orthorhombic RbTiO(AsO<sub>4</sub>) (RTA) (#33) by HSE → lattice constant a 13.295 Å, lattice constant b 6.699 Å, lattice constant c 10.769 Å [observed: a = 13.26, b = 6.677, c = 10.766 Å (295 K, diffraction, on the paper's own axes)]
monoclinic CrP<sub>4</sub> (chromium tetraphosphide) (#15) by B3LYP (remark: in its own antiferromagnetic order) → net moment 0.00 μB per atom
tetragonal TbPO<sub>4</sub> (terbium orthophosphate) (#141) by MS2, Reuss's bound, as under hydrostatic pressure → bulk modulus 144 GPa
Cr2AlC MAX phase (P63/mmc) by HSE06+D3 → energy of formation 0.07 eV per atom
β-ferrous selenide (#129) by revTPSS → computed band gap 0.00 eV
CeIn3 (Pm-3m) by r2SCAN+rVV10 → cohesive energy 3.61 eV per atom
T′-neodymium copper oxide by r²SCAN (remark: in its own antiferromagnetic order; 4f moments left out) → net moment 0.00 μB per atom
scheelite-type zirconium orthogermanate by GGA-PBE → isotropic shear modulus 83.6 GPa, isotropic Young's modulus 220 GPa, isotropic Poisson's ratio 0.318, elastic constant C11 380 GPa, elastic constant C12 161 GPa, elastic constant C13 123 GPa
monoclinic I<sub>5</sub>LaO<sub>16</sub>V (#14) by GGA-PBEsol → volume 15.0 Å³ per atom [observed: volume 15.52 Å³/atom (293 K, diffraction)]
1T-VSe2 (P-3m1) by optB88-vdW → net moment 0.23 μB per atom
double perovskite barium magnesium tungstate, at the r2SCAN+rVV10 geometry by r²SCAN (remark: of the electrons alone, at long wavelengths) → refractive index 2.06, birefringence 0.000
bcc elemental rubidium by PBEsol, at 300 K with vibrations, on the crystal relaxed again in that → volume 92.1 Å³ per atom [observed: volume 88.23 Å³/atom (77 K, diffraction)]